LiZnSbO$_{4}$ [I$\bar{4}$, tetragonal] by r²SCAN+rVV10 -> E$_{f}$ -1.6 eV/atom
Mo$_{2}$WRh$_{5}$ [Amm2, orthorhombic] by DFT-HSE06 -> E$_{f}$ -0.3 eV/atom
BaSrSc$_{4}$In$_{2}$Ga$_{2}$ [Amm2, orthorhombic] by r²SCAN+rVV10+SOC -> E$_{f}$ -0.4 eV/atom
Mg$_{2}$CdO$_{3}$ [Immm, orthorhombic] by vdW-DF-cx -> E$_{f}$ -2.3 eV/atom
Na2AgTlCl6 [R3] by PET-OMat-S (machine-learned potential) -> E$_{f}$ -1.3 eV/atom
MgB2SiN4 [I-42m] by RPA@r²SCAN -> E$_{f}$ -0.9 eV/atom
MoTa4NbC6 [P3m1] by DFT-HSE06 (remark: doubtful: it includes the strain energy of another functional's geometry) -> E$_{f}$ -0.6 eV/atom
NiCu$_{4}$Al$_{5}$ [P4/mmm, tetragonal] by DFT-HSE06 (remark: doubtful: it includes the strain energy of another functional's geometry) -> E$_{f}$ -0.3 eV/atom
Sn$_{2}$GePb$_{2}$ [R$\bar{3}$m, rhombohedral] by DFT-HSE06 -> E$_{f}$ 0.2 eV/atom
HgPbSn$_{2}$Te$_{4}$ [P2/m, monoclinic] by DFT-r2SCAN -> E$_{f}$ -0.3 eV/atom
Zn$_{2}$CdHgS$_{3}$Se [Pm, monoclinic] by SevenNet-l3i5 (machine-learned potential) -> E$_{f}$ -0.6 eV/atom
Mg$_{3}$Sb$_{2}$O$_{8}$ [R$\bar{3}$m, rhombohedral] by DFT-r2SCAN -> E$_{f}$ -2.1 eV/atom
Ti$_{3}$Al$_{5}$ [Fmm2, orthorhombic] by OFR2 -> E$_{f}$ -0.2 eV/atom
K$_{2}$TeBr$_{4}$I$_{2}$ [I4/m, tetragonal] by MACE-MPA-0 (machine-learned potential) -> E$_{f}$ -1.1 eV/atom
SbO$_{2}$ [C2/m, monoclinic] by PBEsol+D3(BJ) (remark: doubtful: it includes the strain energy of another functional's geometry) -> E$_{f}$ -1.0 eV/atom [experimental value: SbO2 (Pna21): formation enthalpy -453.6 kJ/mol (298 K, Kubaschewski thermochemical tables)]
ZnSb2 [Pna21] by DFT-HSE06 -> E$_{f}$ -0.1 eV/atom
BaPdAlGa [R3m] by DFT-HSE06 (remark: doubtful: it includes the strain energy of another functional's geometry) -> E$_{f}$ -0.6 eV/atom
Au$_{2}$CaSiSe$_{2}$Te$_{2}$ [C2, monoclinic] by DFT-PBEsol (remark: doubtful: the cell's symmetry or starting geometry may have kept it from a lower structure) -> E$_{f}$ -0.5 eV/atom
In$_{5}$Ga$_{2}$As$_{3}$P$_{4}$ [R3m, rhombohedral] by PET-MAD-S 1.6 (machine-learned potential) -> E$_{f}$ -0.4 eV/atom
Bi$_{2}$In$_{2}$STe$_{5}$ [R3m, rhombohedral] by DFT-HSE06 (remark: doubtful: it includes the strain energy of another functional's geometry) -> E$_{f}$ -0.3 eV/atom
La$_{3}$Au$_{3}$BiSbPH$_{3}$ [R3, rhombohedral] by rMS-RPBEl -> E$_{f}$ -0.7 eV/atom
RaAl$_{2}$Br$_{6}$ [R3, rhombohedral] by r²SCAN+D3(BJ) -> E$_{f}$ -1.7 eV/atom
MgLaY [I4mm, tetragonal] by DFT-PBEsol -> E$_{f}$ -0.1 eV/atom
CCl$_{4}$ [I$\bar{4}$2m, tetragonal] by rVV10 -> E$_{f}$ -0.3 eV/atom
RaAs$_{2}$O$_{6}$ [P$\bar{3}$1m, trigonal] by DFT (LDA) (remark: doubtful: it includes the strain energy of another functional's geometry) -> E$_{f}$ -2.1 eV/atom
BaYNO [P4/mmm, tetragonal] by DFT (LDA) -> E$_{f}$ -2.3 eV/atom
HfZrMoZn [P4mm] by DFT-PBEsol -> E$_{f}$ -0.2 eV/atom
MgCdZn$_{3}$O$_{5}$ [R3m, rhombohedral] by DFT-HSE06 -> E$_{f}$ -1.6 eV/atom
Sc4SiGeS2 [I-4m2] by DFT-HSE06 -> E$_{f}$ -1.5 eV/atom
LaSn [Cmcm, orthorhombic] by LAK (remark: doubtful: it includes the strain energy of another functional's geometry) -> E$_{f}$ -0.8 eV/atom
KLaTi$_{2}$O$_{6}$ [C2/m, monoclinic] by DFT-PBEsol -> E$_{f}$ -3.1 eV/atom
LiZn$_{2}$GaSe$_{4}$ [I$\bar{4}$2m, tetragonal] by DFT-r2SCAN -> E$_{f}$ -1.0 eV/atom